DFT results

* Mo6ThSe8 [R-3], neutral vacancy on the selenium sublattice (V_Se), Se-rich conditions: r2SCAN+rVV10 formation energy 3.26 eV
* Zr30KGe6Si2N10Te4 [P2/m]: DFT-r2SCAN density 6.42 g/cm³, energy above competing phases 17 meV/atom, cohesive energy 6.22 eV/atom, states at Fermi level 0.38 per eV per atom
* Fe3CuSr4O12 [Im-3m]: DFT-r2SCAN density 5.75 g/cm³, energy above competing phases 12 meV/atom, cohesive energy 5.07 eV/atom, states at Fermi level 0.20 per eV per atom
* Cu9Na [P-3]: r2SCAN+rVV10 bulk modulus 44 GPa
* BiTe [R-3m]: DFT-r2SCAN density 7.78 g/cm³, energy above competing phases 48 meV/atom, cohesive energy 2.46 eV/atom, states at Fermi level 0.37 per eV per atom; vs experimental value: BiTe (tsumoite, P-3m1): density 8.16 g/cm³ (natural mineral, directly measured)
* KVO2(SO4)·3H2O [P21]: r2SCAN+rVV10 shear modulus 22 GPa, Young's modulus 56 GPa
* V24Si24SbAs22Te [P4mm]: DFT-r2SCAN density 6.06 g/cm³, energy above competing phases 37 meV/atom, cohesive energy 4.48 eV/atom, states at Fermi level 0.17 per eV per atom
* Ru4ThK2Si2P2 [I4/mmm]: r2SCAN+rVV10 volume 23.3 Å³/atom
* Zn3CdO4 [P21]: DFT-HSE06 calculated band gap 2.00 eV; vs experimental value: Zn3CdO4 (alloy, P63mc): band gap 2.46 eV (film, near-band-edge luminescence)
* ZrGe8Si3Se24 [P1]: DFT-HSE06 calculated band gap 2.05 eV
* AlAsO4 [C2221]: DFT-r2SCAN formation energy -2.16 eV/atom; vs experimental value: AlAsO4 (P3121): formation enthalpy -1431.1 kJ/mol (298.15 K)
* WMn3N4 [Pmn21], compare: mixture: LDA against the same mixture relaxed again energy in LDA above the mixture of its competing phases -21 meV per atom
* TiScAsP [P4/nmm]: r2SCAN+rVV10 calculated band gap 0.00 eV
* MoSeS [P-3m1]: a fit to the RPA's screening (on r2SCAN's bands) inverse range of the screening 1.35 Å⁻¹
* CuSb(11-21) [P63/mmc]: DFT-r2SCAN work function 4.53 eV
* La5Th3Ge6 [P1], (110) surface: DFT-r2SCAN surface energy 1.07 J/m2